Computed values

Q: What does DFT-PBE give for ScInN2 in P3m1?
A: The bulk modulus is 129 GPa.

Q: What does PBE+D3(BJ) give for cubic elemental lithium in Im-3m, No. 229 (I-43d symmetry prior to optimization)?
A: The bulk modulus is 16 GPa.
As measured, it has a bulk modulus of 11.6 GPa (300 K).

Task: estimate the DFT-r2SCAN result for cubic ordered Cd0.75Zn0.25Te in P-43m, No. 215.
Answer: bulk modulus 43 GPa

Task: estimate the DFT-PBE result for InN in P63/mmc.
Answer: bulk modulus 149 GPa
As measured, InN (wurtzite, P63mc) has a bulk modulus of 144 GPa (X-ray diffraction).

Q: What does SevenNet-0 (machine-learned potential) give for CoRhAl in P3m1?
A: The bulk modulus is 165 GPa.

Task: estimate the SevenNet-0 (machine-learned potential) result for CrTaO4 in Cmcm.
Answer: bulk modulus 89 GPa
In experiments on CrTaO4 (alloy, P42/mnm), the bulk modulus is 181 GPa.

Task: estimate the EAM (force field) result for Pd5Co3Ni2 in Cmmm.
Answer: bulk modulus 176 GPa

Q: What does MACE-MPA-0 (machine-learned potential) give for trigonal KTlCl2 (potassium thallium chloride) in P-3m1, No. 164?
A: The bulk modulus is 16 GPa.